First-principles data

According to PET-MAD-S 1.6 (machine-learned potential), the indium gallium antimonide InGaSb₂ (Pmm2) has an average volume per atom of 26 Å³/atom. According to PET-MAD-S 1.6+D3(BJ) (machine-learned potential), Au2HgSiS2Se2 (Fmm2) has an average volume per atom of 23 Å³/atom. At the GGA-PBEsol level, magnesium metavanadate (MgV₂O₆) (C2/m) (at p = 4 GPa) shows an average volume per atom of 11 Å³/atom. Measurements on MgV2O6 (C2/m) at ambient pressure find a volume of 11.28 Å³/atom (diffraction). According to MACE-MPA-0 (machine-learned potential), the Au-Cu-Zn compound AuCu₆Zn (P4/mmm) has an average volume per atom of 13 Å³/atom. According to PET-MAD-S 1.6 (machine-learned potential), the niobium tungsten carbide NbW₂C (Cmcm) has an average volume per atom of 13 Å³/atom. At the optB88-vdW level, tetragonal perovskite strontium hafnate ((001) biaxial strain, ε = +2%) shows an average volume per atom of 14 Å³/atom. According to r²SCAN, manganese aluminum (MnAl) (P4/mmm) (at p = 15 GPa) (remark: doubtful: the cell isn't fully relaxed) has an average volume per atom of 12 Å³/atom. At the HSE06 level, the V-Zn-Al compound VZn₂Al (C2/m) shows an average volume per atom of 14 Å³/atom. According to r²SCAN, MgRaPH (P3m1) ((0001) biaxial strain, ε = +1%) has an average volume per atom of 23 Å³/atom. According to MACE-MPA-0 (machine-learned potential), Si2CGe (Fmm2) has an average volume per atom of 16 Å³/atom. At the LDA level, ZrTiSe4 (P2/m) shows an average volume per atom of 22 Å³/atom. Experiment gives it a volume of 23.13 Å³/atom (diffraction). According to r2SCAN+D3(BJ), α-oxygen (O) (at p = 1.5 GPa) has an average volume per atom of 15 Å³/atom.